Computed values

Mg₃CdSn₂S₆ (space group P4mm, No. 99) | r2SCAN+rVV10 | V/N 24.6 Å³/atom
CaZrIrAl (space group F4̄3m, No. 216) | r²SCAN | calculated band-gap energy 1.34 eV
Rb₂MgMnF₆ (space group P4/mmm, No. 123) | PBEsol+SOC (remark: not the ground state) | maximum site-projected spin moment 4.558 μ_B | magnitude of the largest atomic orbital magnetic moment 0.000 μ_B
Sr₂B₂SiO₇ (space group P4̄2₁m, No. 113) | HSE | calculated band-gap energy 6.95 eV
YHfTi₂N₄ (space group P2/m, No. 10) | r²SCAN | density 7.794 g cm⁻³ | nearest-neighbor distance averaged over all atoms 2.189 Å | cell parameter a 5.449 Å | cell parameter along the b axis 3.157 Å | unit cell dimension c 5.505 Å | lattice angle β of the conventional cell 109.4 deg
Os₃Ge (space group Pm3̄m, No. 221), on the lattice of Fe3Ge | GGA-PBEsol | average DOS within approximately ±0.2 eV of the Fermi level 1.306 states/eV per atom | ⟨vF⟩ 3.660 10⁵ m/s
rock-salt LaS (space group Fm-3m) | MACE-MPA-0 (machine-learned potential) | polycrystalline P-wave velocity 4.890 km/s | transverse sound velocity vt of the polycrystalline aggregate 2.652 km/s | Debye temperature derived from elastic moduli 299.8 K; vs lab value: Debye temperature 276 K (calorimetric, low-temperature specific heat)
HfRuGe (space group P-6m2) | GGA-PBEsol | E_f -0.58 eV per atom